Simulation summary

Cu2HgGeTe3S in Cm, #8 / HSE06 hybrid DFT / calculated bandgap 0.37 eV
Hf3Ni2Rh2As4 in Pm / HSE06 hybrid DFT / calculated bandgap 0.00 eV
Rb2WSe4 in Pnma / r²SCAN+rVV10 / calculated bandgap 1.55 eV
RbTl5Cl6 in C2/m / r²SCAN+rVV10 / calculated bandgap 3.04 eV
EuVSiO5 in P-1, #2 / HSE06 hybrid DFT / calculated bandgap 0.19 eV
Sn2GeSe3 in P3m1, #156 / HSE06 hybrid DFT / calculated bandgap 0.32 eV
CrMn2As4 in C2/m, #12 / HSE06 hybrid DFT / calculated bandgap 0.00 eV
PdIrSe6 in P-1 / HSE06 hybrid DFT / calculated bandgap 0.79 eV
C7H6ClNO4S in P-1 / HSE06 hybrid DFT / calculated bandgap 3.79 eV
Y6GeTe2Se3 in C2/m, #12 / r²SCAN+rVV10 / calculated bandgap 0.00 eV
La6P2Se3S in C2/m, #12 / HSE06 hybrid DFT / calculated bandgap 0.00 eV
LaB2O4F in Pbca, #61 / HSE06 hybrid DFT / calculated bandgap 7.65 eV
thiospinel CuFeCr4S8 / HSE06 hybrid DFT / calculated bandgap 1.05 eV
Sc4Mn3Al16 in P4/mmm, #123 / r2SCAN meta-GGA / calculated bandgap 0.00 eV
SrScRuO6 in P312, #149 / r2SCAN meta-GGA / calculated bandgap 0.00 eV
CoMo2Sb2O10 in C2/c / HSE06 hybrid DFT / calculated bandgap 2.95 eV
rubidium hexachloroplumbate(IV) in Fm-3m, #225 / HSE06 hybrid DFT / calculated bandgap 2.29 eV
Sr5Al3F19 in I4/m, #87 / HSE06 hybrid DFT / calculated bandgap 9.30 eV
LaEuSe2 in R-3m, #166 / HSE06 hybrid DFT / calculated bandgap 0.00 eV
Sr3LuRhO6 in R-3c, #167 / r2SCAN meta-GGA / calculated bandgap 2.61 eV
YPaV2O8 in I-4m2, #119 / HSE06 hybrid DFT / calculated bandgap 1.47 eV
Au2InBi in R-3m, #166 / r2SCAN meta-GGA / calculated bandgap 0.00 eV
MgSnN2 in I-42d / GW (G0W0@r²SCAN) / calculated bandgap 2.40 eV; vs experiment: MgSnN2 (alloy, Fm-3m): band gap 2.3 eV
Ba3NiRuIrO9 in P-3m1, #164 / r²SCAN+U / calculated bandgap 0.00 eV